Calculated properties

Sc2CrZr3N6 in P2/m was studied in DFT-r2SCAN, where its mean atomic volume equals 11.3 Å^3/atom.

Within DFT-r2SCAN, Pt$_5$Mn$_2$Li in Cmmm is found to have a magnetic moment per atom of 0.00 μ_B/atom.

Within DFT-r2SCAN, a (221)-oriented AlOsTcNb surface in F-43m is found to have an E$_{surf}$ of 3.03 J m⁻².

Hg2Br3F in C2/m was studied in r2SCAN+rVV10, where its mean atomic volume equals 29.6 Å^3/atom.

Within DFT-HSE06, MgLaKTeO$_6$ in I-4 is found to have a calculated direct band gap of 4.53 eV and a calculated band gap with SOC of 4.54 eV.

Within DFT-r2SCAN, B$_4$AsP$_3$ in Pmn2$_1$ is found to have a mass density of 3.61 g/cm^3, an energy relative to competing phases of 24 meV atom⁻¹ and a cohesive energy E$_c$ of 5.08 eV atom⁻¹.

Within DFT-r2SCAN, the (11-1) surface of Al2Si2O7 in C2/c is found to have an E$_{surf}$ of 1.12 J m⁻².

Within DFT-HSE06, BeGaAl2GeN5 in Cmc21 is found to have a calculated direct band gap of 4.50 eV.

Sc$_2$SbSe in Pnma was studied in DFT-r2SCAN, where its mean atomic volume equals 23.4 Å^3/atom.

Ir$_8$Pb$_3$Sr$_9$O$_{36}$ in R3 was studied in DFT-r2SCAN, where its mean atomic volume equals 13.4 Å^3/atom.

Zn$_5$O$_{10}$P$_2$ in I-42d was studied in r2SCAN+rVV10, where its ΔE$_f$ equals -1.99 eV atom⁻¹.

Within DFT-r2SCAN, a (001)-oriented AlHgPd$_2$ surface in P4/mmm (another termination) is found to have an E$_{surf}$ of 1.11 J m⁻².

Within DFT-r2SCAN, La2SnO in Cmcm is found to have a bulk modulus B of 66 GPa.

BeAg₂₄Ca₇F₄₈ in Cm, monoclinic was studied in DFT-HSE06, where its calculated direct band gap equals 0.52 eV.

Rh$_2$ReMoTi$_2$C$_3$ in P6$_3$mc was studied in DFT-r2SCAN, where its ΔE$_f$ equals -0.48 eV atom⁻¹.

Cu2HgIn2S5 in Cm was studied in r2SCANh, where its calculated direct band gap equals 0.62 eV, its mass density equals 5.40 g/cm^3 and its energy relative to competing phases equals 14 meV atom⁻¹.

Within DFT-HSE06, AgBaLiTe$_2$ in I-4m2 is found to have a calculated band gap E$_g$ of 1.50 eV.

Within r2SCAN+rVV10, a (001)-oriented MgLiKTe$_2$ surface in I-4m2 (against: InP) is found to have an ionization potential (semilocal DFT) of 3.52 eV and a semilocal EA of 0.71 eV.

Within DFT-r2SCAN, Ba3Al12S20 in Pmn21 is found to have a ΔE$_f$ of -1.48 eV atom⁻¹.

Interstitial H in CdZnSi2As4 in I-4 was studied in r2SCAN+rVV10, against HSE06's band edges, where its donor level below the CBM equals 0.89 eV, its E$_A$ − E$_V$ equals 0.87 eV, its distance of the deepest charge transition level from the closer band edge equals 0.87 eV and its formation energy of H_i⁺ at the VBM equals 0.98 eV.

Within band alignment (HSE06, as a correction to r2SCAN+rVV10), a (010)-oriented ZnBeAsI surface in Cc (against: water) (remark: a learned potential puts a cut that couldn't be used 0.08 J/m² lower) is found to have a CBM energy above the H⁺/H₂ level at pH 7 (HSE06) of 0.90 eV, a VBM offset below the O₂/H₂O redox level at pH 7 (HSE06) of 0.65 eV and a min(HER margin, OER margin) at pH = 7 (HSE06, most stable surface) of 0.65 eV.

GaNiGe in R-3m was studied in DFT-PBEsol, where its mean atomic volume equals 14.8 Å^3/atom.

Within r2SCAN+rVV10, CuPrS₂ in P2₁/c, monoclinic is found to have a mean atomic volume of 20.0 Å^3/atom. Experimentally, it has a volume of 20.10 Å³/atom (diffraction).

Within r2SCAN+rVV10, Al$_5$Hf$_{20}$NaTe$_{10}$ in P4/m is found to have a mean atomic volume of 24.3 Å^3/atom.